{"formula": "Ta6PdPt", "sg": "Pm-3", "case": "+1.6% uniaxial strain along [111]", "xc": "DFT (PBEsol)", "computed band gap [eV]": 0.00}
{"formula": "Ir-Pt-Cu compound IrPt2Cu3", "sg": "Pmmm, orthorhombic", "xc": "OFR2", "formation energy [eV/atom]": -0.02}
{"formula": "Nb-Fe-Ni compound Nb2Fe3Ni", "sg": "R-3m, rhombohedral", "case": "120° spin structure", "xc": "DFT (PBEsol)", "mean distance to the nearest neighbour [Å]": 2.489}
{"formula": "C8H12S4", "sg": "P-1, triclinic", "case": "at 3 gigapascals", "xc": "HSE06+D3", "longest distance from C to its first shell of neighbours [Å]": 1.607, "change in volume [%]": -17.50}
{"formula": "Rb2KCu3Sb2 (rubidium potassium copper antimonide)", "sg": "R-3m, rhombohedral", "xc": "MACE-MPA-0 (machine-learned potential)", "remark": "without LO-TO splitting", "highest zone-center phonon frequency [cm-1]": 233}
{"formula": "Mo2PtS6", "sg": "C2/m", "case": "at 6 GPa", "xc": "r2SCAN+D3(BJ)", "volume [Å³/atom]": 17.2}
{"formula": "TiWMn4", "sg": "P-3m1", "xc": "DFT (r2SCAN)", "remark": "doubtful: it includes the strain energy of another functional's geometry", "formation energy [eV/atom]": 0.09}
{"formula": "BiAsS3", "sg": "R3m, rhombohedral", "xc": "DFT-LDA", "formation energy [eV/atom]": -0.29}
{"formula": "Cr-Al compound CrAl", "sg": "Fd-3m, cubic", "case": "+3% biaxial strain parallel to (110), zero out-of-plane strain", "xc": "evGW0@r2SCAN", "computed band gap [eV]": 0.82}
{"formula": "CsKH2Cl4", "sg": "I422", "case": "on the lattice of CsKH2Br4", "xc": "DFT (r2SCAN)", "mean electron effective mass [m_e]": 0.47}
{"formula": "Mo-Fe compound MoFe3", "sg": "Pm-3m, cubic", "xc": "DFT (PBEsol)", "density of states within about 0.2 eV of the Fermi level [states/eV per atom]": 1.101, "mean Fermi velocity [10⁵ m/s]": 3.151, "spin polarisation near the Fermi level [%]": -42.27, "shear modulus (Hill average) [GPa]": 129.1, "Young's modulus (Hill average) [GPa]": 336.1, "elastic constant C11 [GPa]": 376.5}
{"formula": "Ru-Co compound RuCo5", "sg": "P-62m, hexagonal", "xc": "DFT (PBEsol)", "elastic constant C13 [GPa]": 123.6, "elastic constant C33 [GPa]": 441.4, "elastic constant C44 [GPa]": 114.0, "largest spin moment on one atom [μB]": 1.342, "Poisson's ratio (Hill average)": 0.269, "longitudinal speed of sound in a polycrystal [km/s]": 6.340}
{"formula": "HfSiO4", "sg": "I41/amd", "case": "-0.5% biaxial strain in the (001) plane", "xc": "HSE06+BSE", "binding energy of the lowest direct exciton [eV]": 1.005, "energy of the lowest bright exciton [eV]": 6.675, "refractive index at 589 nm with excitons": 2.019}
{"formula": "SbPbF7", "sg": "P-1, triclinic", "case": "at 2 gigapascals", "xc": "r2SCAN+rVV10", "computed band gap [eV]": 4.46}
{"formula": "Zr6GeBi2", "sg": "P-62m, hexagonal", "case": "P-62m site ordering, fraction of unlike pairs = 42%", "xc": "MACE-MPA-0 (machine-learned potential)", "formation energy [eV/atom]": -0.39}
{"formula": "LuVNO", "sg": "P4/mmm, tetragonal", "xc": "r2SCAN+SOC", "largest spin moment on one atom [μB]": 2.420, "largest orbital moment on one atom, in size [μB]": 0.027}
{"formula": "Mg4SSe3", "sg": "Amm2, orthorhombic", "case": "(001) biaxial strain, ε = +1.2%", "xc": "mTASK", "computed band gap [eV]": 5.54}
{"formula": "rocksalt indium(III) arsenide", "case": "at 1 gigapascals", "xc": "DFT (PBEsol)", "density of states within about 0.2 eV of the Fermi level [states/eV per atom]": 0.556, "mean Fermi velocity [10⁵ m/s]": 8.588, "shear modulus (Hill average) [GPa]": 29.77, "Young's modulus (Hill average) [GPa]": 79.14, "elastic constant C11 [GPa]": 162.6, "elastic constant C12 [GPa]": 34.54, "experiment": "InAs (F-43m) at ambient pressure: shear modulus 29.5 GPa (isotropic average of measured elastic constants), Young's modulus 74 GPa"}
{"formula": "Rh-Cu-Al compound Rh2CuAl4", "sg": "R-3m, rhombohedral", "xc": "PBEsol+DMFT", "largest lasting moment of a d shell in the paramagnet [μB]": 0.000, "largest instantaneous moment of a d shell [μB]": 1.076, "mass enhancement of the quasiparticles": 1.032}
{"formula": "Al6N3As2P", "sg": "Cm", "xc": "PET-MAD-S 1.6 (machine-learned potential)", "remark": "without LO-TO splitting", "highest zone-center phonon frequency [cm-1]": 691}
{"formula": "cubic Na3SbSe4", "sg": "I-43m", "case": "at 1.5 GPa", "xc": "DFT (PBEsol)", "remark": "doubtful", "mean electronic relative permittivity": 7.120, "long-wavelength refractive index (mean over directions)": 2.668}
{"formula": "TaV2C2", "sg": "R-3m", "case": "+0.8% biaxial strain in the (11-20) plane", "xc": "BEEF-vdW", "density of states within about 0.2 eV of the Fermi level [states/eV per atom]": 0.558}
{"formula": "Ba2Fe2O7 (barium iron oxide)", "sg": "Fd-3m, cubic", "xc": "PET-OMat-S (machine-learned potential)", "volume [Å³/atom]": 14.7}
{"formula": "LaNiO3 (lanthanum nickel oxide)", "sg": "Imma, orthorhombic", "case": "-4.5% biaxial strain parallel to (001), zero out-of-plane strain", "xc": "PBEsol+DMFT", "computed band gap [eV]": 0.00, "experiment": "unstrained LaNiO3 (R-3c): band gap 0 eV (a metal, no gap)"}
{"formula": "TaNb4N5 (tantalum niobium nitride)", "sg": "R-3m, rhombohedral", "case": "at 1.5 gigapascals", "xc": "DFT-LDA", "density of states within about 0.2 eV of the Fermi level [states/eV per atom]": 0.473}
{"formula": "RuNi5", "sg": "Amm2", "case": "+2.4% biaxial strain in the (010) plane", "xc": "hybrid DFT (HSE06)", "computed band gap [eV]": 0.00}
{"formula": "C2H6Zn", "sg": "P21/c, monoclinic", "xc": "r2SCAN+D3(BJ)", "computed smallest direct gap [eV]": 4.885}
{"formula": "Co-Pt-Cu-Al compound CoPtCu2Al4", "sg": "P4mm, tetragonal", "xc": "DFT (PBEsol)", "elastic constant C44 [GPa]": 94.15, "Poisson's ratio (Hill average)": 0.349, "longitudinal speed of sound in a polycrystal [km/s]": 5.354, "transverse speed of sound in a polycrystal [km/s]": 2.579, "elastic Debye temperature [K]": 368.5}
{"formula": "Ag2Zn2AlGaSe6", "sg": "P1, triclinic", "xc": "hybrid DFT (HSE06)", "longest distance from Ag to its first shell of neighbours [Å]": 2.668}
{"formula": "In3Al2P4As", "sg": "Imm2, orthorhombic", "xc": "DFT (PBEsol)", "formation energy [eV/atom]": -0.32}
{"formula": "PbAg2GeO4", "sg": "I222, orthorhombic", "case": "at 16 gigapascals", "xc": "DFT (r2SCAN)", "volume [Å³/atom]": 13.0}
{"formula": "W-Mo-Ru-Co compound WMoRuCo5", "sg": "C2, monoclinic", "case": "uniaxial strain ε = -0.8% along [010]", "xc": "DFT (r2SCAN)", "computed band gap [eV]": 0.00}